{"formula": "HgCl", "sg": "I4/mmm", "case": "+2% biaxial strain in the (100) plane, other dimensions held", "xc": "DFT-LDA", "remark": "doubtful", "hole mass (harmonic mean over directions) [m_e]": 0.756}
{"formula": "InGa2P3", "sg": "I-4m2", "case": "same cell size and shape as InGa2As3", "xc": "DFT (PBEsol)", "mean distance to the nearest neighbour [Å]": 2.492, "mean distance from the P site to its 4 nearest neighbours [Å]": 2.516}
{"formula": "ordered InP0.8As0.2", "sg": "R3m", "xc": "DFT-LDA", "formation energy [eV/atom]": -0.20}
{"formula": "WCrP2Cl2", "sg": "P-6m2", "xc": "DFT (r2SCAN)", "density of states within about 0.2 eV of the Fermi level [states/eV per atom]": 0.802}
{"formula": "fcc cobalt metal", "case": "starting from cubic close packing", "measured": "Co (cubic close-packed (fcc), nanocrystalline, Fm-3m): ordered moment 1.8 μB (film, 21.6 nm, for Co, 300 K, SQUID magnetometry)", "xc": "DFT (r2SCAN)", "density of states within about 0.2 eV of the Fermi level [states/eV per atom]": 0.659, "mean Fermi velocity [10⁵ m/s]": 5.337, "spin polarisation near the Fermi level [%]": -63.05, "largest spin moment on one atom [μB]": 1.854}
{"formula": "1T-hafnium(IV) selenide", "case": "-0.75% (0001) biaxial strain", "xc": "PBE+D3(BJ)", "energy relative to the unstrained cell [meV/atom]": 1.531, "mean in-plane stress, positive in tension [GPa]": -1.090}
{"formula": "ordered Hf0.25Zr0.25Ti0.5O2", "sg": "Cm", "xc": "DFT (r2SCAN)", "lowest optical phonon at the zone centre (negative if imaginary) [cm⁻¹]": 98.28, "mean electronic relative permittivity": 4.499, "long-wavelength refractive index (mean over directions)": 2.121}
{"formula": "VLiI2F", "sg": "C2/m", "case": "on the lattice of VCuI2F", "xc": "hybrid DFT (HSE06)", "net magnetic moment [μB/atom]": 0.00}
{"formula": "Ga3AsSb2", "sg": "P3m1", "xc": "DFT (PBEsol)", "lattice constant a [Å]": 4.223, "lattice constant c [Å]": 10.34, "density [g/cm³]": 5.489, "mean distance to the nearest neighbour [Å]": 2.547, "shortest distance from Sb to its first shell of neighbours [Å]": 2.610, "longest distance from Sb to its first shell of neighbours [Å]": 2.653}
{"formula": "NaScBi2As2", "sg": "Pm", "case": "same cell size and shape as NaScBi2Sb2", "xc": "DFT (PBEsol)", "remark": "doubtful", "density of states at the Fermi level [states/eV per atom]": 0.556}
{"formula": "HfNb3O8", "sg": "Immm", "case": "at p = 6 GPa", "xc": "DFT (PBE)", "density of states within about 0.4 eV of the Fermi level [states/eV per atom]": 0.534}
{"formula": "InGa3SbAs3", "sg": "Pmm2", "xc": "PET-OMAD-S+D3(BJ) (machine-learned potential)", "shear modulus (Hill average) [GPa]": 29.48, "Young's modulus (Hill average) [GPa]": 76.15}
{"formula": "InCuO", "sg": "Cmme", "xc": "PW91", "volume [Å³/atom]": 18.0}
{"formula": "Al3P2As", "sg": "P-3m1", "case": "+3% (0001) biaxial strain", "xc": "DFT (PBEsol)", "density of states within about 0.2 eV of the Fermi level [states/eV per atom]": 0.356, "energy relative to the unstrained cell [meV/atom]": 14.37, "mean in-plane stress, positive in tension [GPa]": 4.534}
{"formula": "ordered NaTa0.5Nb0.5O3", "sg": "P4/m", "case": "+1% (001) biaxial strain", "xc": "PET-OMAD-S (machine-learned potential)", "volume [Å³/atom]": 12.1}
{"formula": "Ba3SnO4", "case": "sheet, on the lattice of Sr3SnO4", "xc": "hybrid DFT (HSE06)", "remark": "doubtful", "ionization energy [eV]": 3.30}
{"formula": "ordered Ge0.5Si0.5SSe", "sg": "C2", "xc": "DFT (PBEsol)", "bulk modulus [GPa]": 23}
{"formula": "Ga4Al2N3As3", "sg": "P3m1", "xc": "DFT (r2SCAN)", "density of states within about 0.4 eV of the Fermi level [states/eV per atom]": 0.059}
{"formula": "TiNbCN", "sg": "P4/mmm", "xc": "PET-OMAD-S (machine-learned potential)", "formation energy [eV/atom]": -1.18}
{"formula": "ordered PbGe0.5Si2.5", "sg": "Cmm2", "xc": "PET-OMat-S (machine-learned potential)", "shear modulus (Hill average) [GPa]": 30.22, "Young's modulus (Hill average) [GPa]": 76.85, "Poisson's ratio (Hill average)": 0.271, "longitudinal speed of sound in a polycrystal [km/s]": 4.339, "transverse speed of sound in a polycrystal [km/s]": 2.431, "elastic Debye temperature [K]": 273.8}
{"formula": "ordered Si0.5Ge0.5", "sg": "P21/m", "case": "+2.4% (001) biaxial strain", "measured": "Si0.5Ge0.5 (alloy, amorphous): optical gap 1.45 eV (film, hydrogenated a-Si,Ge:H, about 50 at.% Ge, glow discharge, Tauc plot)", "xc": "B3LYP", "computed band gap [eV]": 1.41}
{"formula": "AlBAs2", "case": "atomically thin sheet", "xc": "DFT (PBEsol)", "ionization energy [eV]": 5.15}
{"formula": "Mn2Al2PbSn", "sg": "P4mm", "xc": "MACE-MPA-0 (machine-learned potential)", "shear modulus (Hill average) [GPa]": 37.50, "Young's modulus (Hill average) [GPa]": 94.49, "elastic constant C11 [GPa]": 123.0, "elastic constant C12 [GPa]": 15.07, "elastic constant C13 [GPa]": 46.16, "elastic constant C33 [GPa]": 139.3}
{"formula": "LuYOsCu", "sg": "F-43m", "xc": "DFT (PBEsol)", "bulk modulus [GPa]": 119}